[DFT (PBE)] Sr3HfTi2O9 (P4/mmm): V/N = 13 Å³ per atom
[DFT (LDA)] spinel tricobalt tetrasulfide: V/N = 13 Å³ per atom; vs measured: volume = 14.91 Å³/atom (diffraction)
[DFT (PBE)] rock-salt TiN (Fm-3m), +1% uniaxial strain along [001]: V/N = 10 Å³ per atom; vs measured: unstrained TiN (Fm-3m): volume = 9.51 Å³/atom (diffraction)
[DFT (PBE)] Li2ZrMoO6 (No. 146): V/N = 11 Å³ per atom
[DFT (PBEsol)] InGa2P3 (No. 44), external pressure of 1 GPa: V/N = 21 Å³ per atom
[DFT (PBE)] SiSn (No. 164): V/N = 28 Å³ per atom
[PET-MAD-S 1.6 (machine-learned potential)] Pt3Al7 (No. 229), -3% (110) biaxial strain: V/N = 16 Å³ per atom
[SevenNet-l3i5 (machine-learned potential)] BaSnZr2O6 (No. 123): V/N = 15 Å³ per atom